## magnesium thioaluminate (MgAl2S4) (Fd-3m)
r²SCAN results
volume: 18.9 Å³/atom
measured: MgAl2S4 (Pnma): volume 19.10 Å³/atom (diffraction)